{"formula": "cubic lithium sulfide", "sg": "Fm3̄m, #225", "xc": "PBE+D3(BJ)", "calculated minimum vertical band gap [eV]": 4.624}
{"formula": "2H-gallium phosphide", "xc": "GW (G₀W₀@PBE)", "calculated minimum vertical band gap [eV]": 2.016, "experiment": "GaP (P63mc): band gap 2.19 eV (nanostructure, film, 10 K, photoluminescence excitation)"}
{"formula": "YGaN2", "sg": "P3m1", "xc": "SevenNet-l3i5 (machine-learned potential)", "remark": "without LO-TO splitting", "highest Γ-point phonon frequency [1/cm]": 596}
{"formula": "monoclinic Au₂PdNiSi₄", "sg": "Pm, #6", "xc": "PBEsol", "calculated density [g/cm³]": 9.335, "nearest-neighbor distance averaged over all atoms [Å]": 2.394, "cell length a [Å]": 5.593, "lattice parameter b [Å]": 3.526, "c lattice constant [Å]": 6.055, "conventional-cell β [°]": 90.10}
{"formula": "ceria (CeO₂)", "sg": "Fm3̄m, #225", "case": "+0.5% biaxial strain parallel to (111)", "xc": "PBE+D3", "strain energy [meV atom⁻¹]": 0.440, "mean in-plane normal stress in the tension-positive convention [GPa]": 1.034}
{"formula": "GaAl3Te4", "sg": "I-42m", "xc": "PBEsol", "average volume per atom [Å³/atom]": 25.7}
{"formula": "Ti2WVO8", "sg": "Cmmm", "xc": "optB88-vdW", "remark": "not the ground state", "density of electronic states g(E) within roughly 0.4 eV on either side of the Fermi level [states/eV per atom]": 0.487, "spin polarisation in the vicinity of the Fermi level [%]": 45.47, "maximum atom-resolved spin moment [Bohr magnetons]": 1.925}
{"formula": "CsCl-type IrAl", "case": "external pressure of 3 GPa", "xc": "r²SCAN", "density of electronic states g(E) within roughly 0.2 eV on either side of the Fermi level [states/eV per atom]": 0.224, "average Fermi velocity [10⁵ m/s]": 5.154, "T_m [K]": 2785, "experiment": "IrAl (Pm-3m) at ambient pressure: melting point 2393 K (phase-diagram study by thermal analysis)"}